Simulation summary

YNiGa2Al4 (space group P4/mmm) by DFT-r2SCAN -> theoretical electronic band gap 0.00 eV
FrAuS (space group Cmcm) by DD-r2SCANH -> theoretical electronic band gap 3.11 eV
chalcopyrite CuInS2 (space group I-42d), -3% biaxial strain in the (001) plane by HSEsol -> theoretical electronic band gap 1.07 eV; vs measured: unstrained CuInS2 (I-42d): band gap = 1.53 eV (bulk)
Ba2SrCu3O6 (space group C2/m) by DFT-HSE06 -> theoretical electronic band gap 0.00 eV
cubic Cs2AgSbBr6 by GW (G0W0@r2SCAN) -> theoretical electronic band gap 2.00 eV; vs measured: band gap = 1.64 eV (double perovskite, indirect)
white tin (Sn), under uniaxial strain of -1.5% in the [110] direction by r2SCAN-L -> theoretical electronic band gap 0.00 eV; vs measured: unstrained Sn (I41/amd): band gap = 0 eV (a metal, no gap)
ordered Ba0.5Ca0.5S (space group R-3m) by DFT-HSE06 -> theoretical electronic band gap 3.09 eV
RbNa2CuO2 (space group I4/mmm) by LC-ωPBE -> theoretical electronic band gap 8.63 eV